DFT results

Within DFT-PBEsol, tetragonal LaNbO₄ in P4̄m2 is found to have a hole mass (harmonic mean over directions) of 6.147 m_e.

trigonal NaInCl₄ in P3m1 was studied in r2SCAN+D4 (remark: doubtful), where its hole mass (harmonic mean over directions) equals 3.468 m_e.

Within DFT-PBEsol, orthorhombic VTaSi₂ in Pmmm is found to have a volume of 14 Å³ per atom.

orthorhombic SbTaO₄ in Pmn2₁ was studied in DFT-PBEsol, where its volume equals 14 Å³ per atom. Experiment gives SbTaO4 (Pnna) a volume of 13.37 Å³/atom (diffraction).

Within DFT-PBEsol, Pd4GeSi in Pmn21 is found to have a density of states within about 0.4 eV of the Fermi level of 0.195 states/eV per atom.

triclinic KLi₄NbO₅ in P1̄ was studied in DFT-PBEsol, where its theoretical band gap equals 4.0 eV.

Within PET-OMat-S (machine-learned potential), orthorhombic PtNiGeSi in Pmn2₁ is found to have a volume of 15 Å³ per atom.

Within LDA (VWN), cubic MgZn in Fd3̄m is found to have a theoretical band gap of 0.0 eV. Experiment gives MgZn (phase not stated) a band gap of 0 eV (metallic, no gap).

monoclinic NiAl₅ in C2/m was studied in DFT (LDA) (remark: doubtful: it includes the strain energy of another functional's geometry), where its formation energy equals -0.2 eV per atom.

trigonal SnW₂MoS₈ in P3m1 (under uniaxial strain of -2% in the [112̄0] direction) was studied in GFN1-xTB (tight binding) (remark: doubtful: it relaxed to a cell whose proportions differ from the given one's by over 8%), where its volume equals 17 Å³ per atom.

tetragonal NaLaSbI in P4/mmm was studied in DFT-PBE, where its lowest optical phonon at the zone centre (negative if imaginary) equals 25.41 cm⁻¹.

Within LAK, tetragonal Sr₂ZrSnO₆ in P4/m (+2% (001) biaxial strain) is found to have a mean electron effective mass of 0.45 electron masses.

alpha-Si₃N₄ (-1.5% (0001) biaxial strain) was studied in DFT-PBEsol, where its volume equals 10 Å³ per atom. As measured, unstrained Si3N4 (P31c) has a volume of 10.49 Å³/atom (diffraction).

tetragonal LiReSbBi in I4/mmm was studied in PW91, where its density of states within about 0.2 eV of the Fermi level equals 0.703 states/eV per atom and its spin polarisation near the Fermi level equals 10.58 %.

Within SevenNet-l3i5 (machine-learned potential), trigonal Cd₅ZnSe₆ in P3̄m1 is found to have a volume of 23 Å³ per atom.

Tl2As2TiS6 in P-3 was studied in DFT-PBE (remark: doubtful), where its mean electronic relative permittivity equals 10.68 and its long-wavelength refractive index (mean over directions) equals 3.269.

Within DFT-PBEsol, K6NCl3 in Fm-3m is found to have a density of 1.674 g/cm³, a mean distance to the nearest neighbour of 2.911 Å, a lattice constant a of 11.21 Å and a mean distance from the Cl site to its first shell of neighbours of 3.777 Å.

Within HSE06@PBE, TaNbO5 in P2/m is found to have a theoretical band gap of 4.6 eV.

Within PET-OMat-S (machine-learned potential), tetragonal Th₃Ge₂ in P4/mbm (-0.75% (001) biaxial strain) is found to have a lowest optical phonon at the zone centre (negative if imaginary) of 60.76 cm⁻¹.

orthorhombic MgZnO₂ in Pmc2₁ (under uniaxial strain of +1% in the [100] direction) was studied in DFT-HSE06, where its theoretical smallest direct gap equals 3.842 eV. In experiments on MgZnO2 (alloy, P63mc), the band gap is 4.5 eV (film).

tetragonal BaSrBi in I4/mmm (+2% (001) biaxial strain) was studied in LAK, where its theoretical band gap equals 0.0 eV.

CuGaBr4 in C2/m (+1% uniaxial strain along [010]) was studied in DFT (LDA), where its theoretical smallest direct gap equals 0.395 eV.

Within TPSS, orthorhombic Pb₂SnTiO₆ in Pmm2 is found to have a theoretical band gap of 2.0 eV.

A freestanding sheet of In₄Se₃S was studied in HSE06@PBE (remark: doubtful), where its electron affinity equals 4.2 eV.